DFT results

SevenNet-l3i5+D3(BJ) (machine-learned potential) run on TiSi₄C₅ (Cm, No. 8) finished: formation energy per atom = -0.25 eV per atom
DFT-r2SCAN run on Ta-Ti-Sn-Pb compound Ta₂Ti₄SnPb (C2, No. 5) finished: formation energy per atom = -0.13 eV per atom
DFT-PBEsol run on K₂TeI₄ (I4/mmm, No. 139) finished: formation energy per atom = -1.04 eV per atom
DFT-PBEsol run on La-Au-Ga-Al compound LaAuGa₂Al₄ (P4/mmm, No. 123) finished: formation energy per atom = -0.50 eV per atom
PET-MAD-S 1.6 (machine-learned potential) run on calcium silver gallium nitride (Ca₂AgGaN) (P2₁/m, No. 11) finished: formation energy per atom = -0.65 eV per atom
DFT-r2SCAN run on Cd₈S₃O₂SeTe₂ (Pmm2, No. 25) finished: formation energy per atom = -0.72 eV per atom
DFT-HSE06 run on Cu₂ZnSiS₃Se (Cm, No. 8) finished: formation energy per atom = -0.66 eV per atom
r²SCAN+D3(BJ)-ATM run on calcium scandium osmium oxide (Ca₂ScOsO₆) (P2₁/c, No. 14) (remark: not the ground state; doubtful: it includes the strain energy of another functional's geometry) finished: formation energy per atom = -2.82 eV per atom
OFR2 run on A15 niobium-tin finished: formation energy per atom = -0.21 eV per atom [measured: NbSn0.3333 (alloy, Pm-3n): formation enthalpy -21.59 kJ/mol (298 K, Knudsen effusion mass spectrometry at high temperature)]
DFT-HSE06 run on cesium indium chromium iodide (Cs₂InCrI₆) (Fm3̄m, No. 225) (remark: not the ground state) finished: formation energy per atom = -1.14 eV per atom
DFT-PBEsol run on barium palladium telluride (BaPdTe) (I4₁md, No. 109) finished: formation energy per atom = -1.20 eV per atom
DFT-HSE06 run on Ti8Fe3CoIn4 (P1) (remark: doubtful: it includes the strain energy of another functional's geometry) finished: formation energy per atom = 0.01 eV per atom
MACE-MPA-0 (machine-learned potential) run on BaAg2SnTe3Se (P1) finished: formation energy per atom = -0.61 eV per atom
DFT-PBEsol run on M'-YTaO4 (P2/c) finished: formation energy per atom = -3.37 eV per atom [measured: formation enthalpy -2067 kJ/mol (M' monoclinic, powder, 298 K, oxide melt solution calorimetry with literature oxide enthalpies)]
SevenNet-0+D3(BJ) (machine-learned potential) run on barium gadolinium palladium oxide (BaGd₂PdO₅) (P4/mbm, No. 127) finished: formation energy per atom = -2.76 eV per atom
N12 run on barium iridium copper oxide (Ba₂IrCuO₆) (I4/m, No. 87) (remark: doubtful: it includes the strain energy of another functional's geometry) finished: formation energy per atom = -1.51 eV per atom
DFT-HSE06 run on WSnS₂Se₂ (Cm, No. 8) (remark: doubtful: it includes the strain energy of another functional's geometry) finished: formation energy per atom = -0.22 eV per atom
rev-vdW-DF2 run on VWRu (P4/nmm) (remark: doubtful: it includes the strain energy of another functional's geometry) finished: formation energy per atom = -0.07 eV per atom
r²SCAN+SOC run on ordered Ta₀.₂₅Nb₁.₇₅N₃ (Pm, No. 6) (remark: doubtful: it includes the strain energy of another functional's geometry) finished: formation energy per atom = -1.14 eV per atom
DFT-PBEsol run on Sr-Ca-Mg-Ga compound SrCa₂Mg₂Ga₂ (R3̄m, No. 166) finished: formation energy per atom = -0.27 eV per atom
DFT-r2SCAN run on bismuth indium sulfide (BiIn₃S₆) (P2₁/m, No. 11) finished: formation energy per atom = -0.68 eV per atom
DFT-PBEsol run on Hg₄TeSO₈ (P2, No. 3) (remark: doubtful: it includes the strain energy of another functional's geometry) finished: formation energy per atom = -0.69 eV per atom
DFT-r2SCAN run on Mo2BC (Cmcm) finished: formation energy per atom = -0.31 eV per atom
DFT-PBEsol run on Ti₄BiN₂S (P6̄m2, No. 187) finished: formation energy per atom = -1.40 eV per atom
LAK run on sodium calcium bismuth oxide (Na₃Ca₂BiO₆) (Fddd, No. 70) (remark: doubtful: it includes the strain energy of another functional's geometry) finished: formation energy per atom = -2.17 eV per atom
revTPSS run on Cu3NiTe2Se2 (Cmm2) (remark: doubtful: it includes the strain energy of another functional's geometry) finished: formation energy per atom = -0.01 eV per atom
DFT-PBEsol run on iron indium selenide (I4̄2m, No. 121) finished: formation energy per atom = -0.34 eV per atom
mBEEF run on beryllium zinc selenide (BeZnSe₂) (Pmc2₁, No. 26) finished: formation energy per atom = -0.79 eV per atom
DFT-HSE06 run on Sc2Pd2Sn (P4/mbm) (remark: doubtful: it includes the strain energy of another functional's geometry) finished: formation energy per atom = -1.04 eV per atom
rVV10 run on ordered Hf₀.₅Zr₀.₅SnSe₄ (P1̄, No. 2) (remark: doubtful: it relaxed to a cell whose proportions differ from the given one's by over 8%) finished: formation energy per atom = -0.74 eV per atom
N12 run on cadmium selenide (P4₂/mnm, No. 136) (remark: doubtful: it includes the strain energy of another functional's geometry) finished: formation energy per atom = -0.50 eV per atom [measured: CdSe (P63mc): formation enthalpy -136.4 kJ/mol]
DFT-r2SCAN run on Ti-V-Pd compound Ti₅VPd₃ (Fmm2, No. 42) finished: formation energy per atom = -0.39 eV per atom